Simulation summary

Crystal	Symmetry	Case	Method	Remark	Result	observed
Ti2CGe MAX phase	P63/mmc	+3% uniaxial strain along [0001], other dimensions held	r2SCAN	doubtful	density of states within about 0.2 eV of the Fermi energy 0.407 states/eV per atom	-
LuScTaNbO8	P2	+3% biaxial strain in the (010) plane	PBEsol	-	longest Lu bond length in the first coordination shell 2.287 angstrom; relative change in the (010) interplanar spacing -2.718 %	-
V4Mn3AgO12	C2/m	-	PBE+U	-	heat of formation -2.1 eV atom⁻¹	-
cubic BaZrO3	Pm-3m	started as Pm-3m	PBEsol	-	heat of formation -3.4 eV atom⁻¹	formation enthalpy = -1779.5 kJ/mol (298 K)
Al4PAs3	Amm2	-	PET-MAD-S 1.6 (machine-learned potential)	without LO-TO splitting	highest Γ-point phonon frequency 395 cm⁻¹	-
Sr2MgReO6	Fm-3m	at 10 GPa	PBE	-	net spin moment 0.1 Bohr magnetons per atom	-
Ga3AsP2O12	C2	-1.6% biaxial strain in the (001) plane	r2SCAN	-	cell volume per atom 13 A^3/atom	-
SnSi3CGe3	Cm	-	PET-OMat-S (machine-learned potential)	-	cell volume per atom 20 A^3/atom	-
Ba2ZnMoO6	Fm-3m	at 4 GPa	PBE	-	calculated min. direct gap 2.391 eV	-
ZnSnO3	R32	+2% biaxial strain in the (0001) plane, other dimensions held	HSE06@PBE	-	calculated min. direct gap 2.847 eV	unstrained ZnSnO3 (R-3): band gap = 3.7 eV (powder, optical absorption)
MgZnAl4O8	F-43m	+3.6% biaxial strain in the (001) plane	PBEsol	-	mass per unit volume 3.921 g/cm3; average nearest-neighbor distance ⟨dNN⟩ 1.912 angstrom; shortest bond length from Zn to its first coordination sphere 1.979 angstrom; longest Zn bond length in the first coordination shell 1.979 angstrom; relative change in the (001) interplanar spacing -4.103 %	-
Y3Au3Sb4	I-43d	+2.4% biaxial strain in the (001) plane	PET-MAD-S 1.6 (machine-learned potential)	-	cell volume per atom 25 A^3/atom	unstrained Y3Au3Sb4 (I-43d): volume = 23.66 Å³/atom (diffraction)
WC-type molybdenum monophosphide	-	+2.4% biaxial strain in the (0001) plane	rSCAN	-	density of states within about 0.2 eV of the Fermi energy 0.453 states/eV per atom; average vF 5.504 10⁵ m/s; E(ε) − E(0) 19.56 meV per atom; mean in-plane stress (negative in compression) 8.683 GPa	-
L12-ordered Fe3Pt	-	at 9 GPa	MEAM (force field)	-	lowest zone-center optical phonon frequency (negative if imaginary) 155.8 cm⁻¹	-
FeMnNiPt	P4/mmm	-	PBEsol	-	mass per unit volume 12.12 g/cm3; average nearest-neighbor distance ⟨dNN⟩ 2.529 angstrom; unit cell dimension a 3.781 angstrom; cell length c 6.989 angstrom; mean Mn-site bond distance (CN = 12) 2.608 angstrom	-
carbon	-	atomically thin sheet, -0.8% biaxial strain in its plane	SCC-DFTB+LJ (tight binding)	without LO-TO splitting	highest Γ-point phonon frequency 1837 cm⁻¹	-
delafossite YCuO2	R-3m	+1% uniaxial strain along [0001], other dimensions held	PBEsol	-	E(ε) − E(0) 1.222 meV per atom; uniaxial stress (tension positive) 2.831 GPa	-
ZrTiPtSe6	R3	-	rev-vdW-DF2	-	heat of formation -0.9 eV atom⁻¹	-
HgCdSeTe	Amm2	-	SevenNet-l3i5 (machine-learned potential)	doubtful: it relaxed to a cell whose proportions differ from the given one's by over 8%	cell volume per atom 29 A^3/atom	-
copper(II) diselenite	C2/c	-1.5% biaxial strain in the (010) plane	r²SCAN+D3(BJ)	not the ground state	unit cell dimension a 12.07 angstrom; cell parameter along the b axis 4.970 angstrom; cell length c 7.677 angstrom; mass per unit volume 4.702 g/cm3; average nearest-neighbor distance ⟨dNN⟩ 1.733 angstrom; shortest bond length from Se to its first coordination sphere 1.677 angstrom	CuSe2O5 (C2/c): a = 12.387, b = 4.87, c = 7.992 Å (X-ray structure refinement, on the paper's own axes)
LiIrAu	Imma	-	PBEsol	-	cell volume per atom 17 A^3/atom	-
caesium hexafluoronickelate(IV)	Fm-3m	-	PET-OMat-S (machine-learned potential)	-	cell volume per atom 21 A^3/atom	-
Sr2MnVO6	C2/m	-	PBE+U	-	unit cell dimension a 9.471 angstrom; cell parameter along the b axis 5.595 angstrom; cell length c 5.632 angstrom; interaxial angle β in the conventional cell 126.1 degrees	-
HfZrSe2Te2	-	atomically thin sheet, +1.2% biaxial strain in its plane	PBE	doubtful	density of states within about 0.2 eV of the Fermi energy 0.144 states/eV per atom	-
TiPt2Pd	P4mm	-	PBE	-	cell volume per atom 16 A^3/atom	-
HfNb2CN2	P3m1	-2% biaxial strain in the (11-20) plane	PBEsol	-	cell volume per atom 11 A^3/atom	-
YIn2Al2N5	Cm	-2% uniaxial strain along [010]	PBE	-	longest Al bond length in the first coordination shell 1.971 angstrom; mean lateral strain ε_lat 0.561 %	-
tungsten(IV) telluride	-	atomically thin sheet	PBEsol	-	average nearest-neighbor distance ⟨dNN⟩ 2.708 angstrom; distance between the outermost atomic planes 3.620 angstrom; unit cell dimension a 3.489 angstrom; mean Te-site bond distance (CN = 3) 2.708 angstrom	-
stannic sulfide	-	atomically thin sheet, +0.75% biaxial strain in its plane	PBE0@PBE	-	calculated Eg 3.2 eV	-
GaAlAs2	P3m1	-	PET-OMat-S (machine-learned potential)	-	bulk elastic modulus 63 GPa	-
rhombohedral Al4C3	R-3m	+2.4% biaxial strain in the (11-20) plane	PBE	-	lowest zone-center optical phonon frequency (negative if imaginary) 167.2 cm⁻¹	-
SnPtS3Se	P3m1	-1.6% biaxial strain in the (0001) plane	PBE+D3(BJ)	-	lowest zone-center optical phonon frequency (negative if imaginary) 26.03 cm⁻¹	-